Simulation summary

r2SCAN predicts that Li2PbWO6 (space group P4/m) has a computed E<sub>gap</sub> of 0.5 eV.
PBE predicts that tetragonal WCrO<sub>6</sub> (space group P4/mmm, No. 123) (-3% isotropic strain within the (001) plane) has a computed E<sub>gap</sub> of 0.0 eV.
HSE06 gives orthorhombic TlGaPAs (space group Pmm2, No. 25) (+1% strain applied along the [001] axis) (remark: doubtful: the step to a band edge, which was taken from another method's bands, may not hold here) a computed E<sub>gap</sub> of 0.0 eV.
PBEsol+D3 gives rhombohedral ZnSnCl<sub>6</sub> (space group R-3, No. 148) a computed E<sub>gap</sub> of 1.6 eV.
HSEsol predicts that SrBiSbO6 (space group P312) (at 15 GPa) has a computed E<sub>gap</sub> of 3.5 eV.
GW (G₀W₀@LDA) predicts that tetragonal BaTiO<sub>3</sub> (space group P4mm, No. 99) (-2% strain applied along the [001] axis) has a computed E<sub>gap</sub> of 3.3 eV. As measured, BaTiO3 (P4mm) has a band gap of 3.3 eV (n-type).
LDA predicts that rhombohedral GaAlO<sub>3</sub> (space group R-3c, No. 167) (at the lattice parameters of InAlO<sub>3</sub>) has a computed E<sub>gap</sub> of 2.0 eV. When GaAlO3 (alloy, R-3c) is measured, the band gap is 6.45 eV (film, XPS energy-loss onset).
HSE06 predicts that CaMnAsBr (space group Pmm2) (remark: not the ground state) has a computed E<sub>gap</sub> of 0.0 eV.